Computed values

GGA-PBEsol run on InFe3O6 (R3), -1% biaxial strain in the (0001) plane finished: length of lattice vector a = 5.084 Å, c-axis lattice parameter = 13.97 Å, mass density = 6.026 g/cm³, average nearest-neighbor distance = 1.942 Å, shortest center-to-vertex distance in the O coordination polyhedron = 1.920 Å, d_max from O to its first coordination shell = 2.255 Å
GGA-PBEsol run on CrMoS6 (P4/mmm), at 4 GPa finished: total magnetic moment per atom = 0.09 μ_B/atom
MACE-MPA-0 (machine-learned potential) run on MgAg2SiSe4 (I-4) finished: volume per atom = 25.9 Å^3/atom
r2SCAN meta-GGA run on VHf2NbC4 (Pmmm) finished: length of lattice vector a = 3.182 Å, b = 4.479 Å, c-axis lattice parameter = 6.353 Å, mass density = 10.07 g/cm³, average nearest-neighbor distance = 2.227 Å, shortest center-to-vertex distance in the V coordination polyhedron = 2.216 Å
rSCAN run on β-brass (CuZn) (Pm-3m) finished: N(E) within ~0.2 eV of EF = 0.236 states/eV per atom, mean magnitude of the group velocity on the Fermi surface = 14.09 10⁵ m/s
GGA-PBEsol run on PtTi2 (Immm) finished: mass density = 9.973 g/cm³, average nearest-neighbor distance = 2.716 Å, length of lattice vector a = 2.716 Å, b = 4.576 Å, c-axis lattice parameter = 7.792 Å, mean bond length between the Ti site and its 4 nearest neighbours = 2.727 Å
rigid-ion Morse (force field) run on SrTiO3 (P4/mbm), -0.8% biaxial strain in the (110) plane finished: volume per atom = 12.0 Å^3/atom; vs observed: unstrained SrTiO3 (Pm-3m): volume = 11.91 Å³/atom (diffraction)
HSE06 hybrid DFT run on Sr2ZrSnO6 (I4/m), +2% biaxial strain in the (110) plane, other dimensions held finished: theoretical band gap Eg = 5.56 eV
r²SCAN+rVV10 run on HfGeSi (F222) finished: formation enthalpy = -0.48 eV per atom
r2SCAN meta-GGA run on HfSiC2 (P3m1) finished: theoretical Eg (direct) = 1.481 eV
LDA (VWN) run on ordered ZrS1.5Se0.5, two-dimensional structure, both in-plane lattice constants changed by -0.8% finished: theoretical band gap Eg = 0.86 eV
GGA-PBE run on La2NiSnO6 (P21/c), +1.5% equibiaxial strain in (001) finished: d_max from O to its first coordination shell = 2.168 Å, strain perpendicular to the (001) plane = -1.420 %
GGA-PBE run on Sc2InN3 (Immm) finished: static dielectric constant = 49.1
GGA-PBE run on InAlAsSb (P3m1) finished: volume per atom = 30.0 Å^3/atom
MACE-MPA-0 (machine-learned potential) run on ordered In0.5Al0.5N (P3m1) finished: volume per atom = 13.2 Å^3/atom
GGA-PBE run on CsCl (Pm-3m), -4.5% (110) biaxial strain, out-of-plane dimension fixed finished: strain energy Es = 20.57 meV atom⁻¹, mean in-plane stress σ∥ (positive = tensile) = -2.132 GPa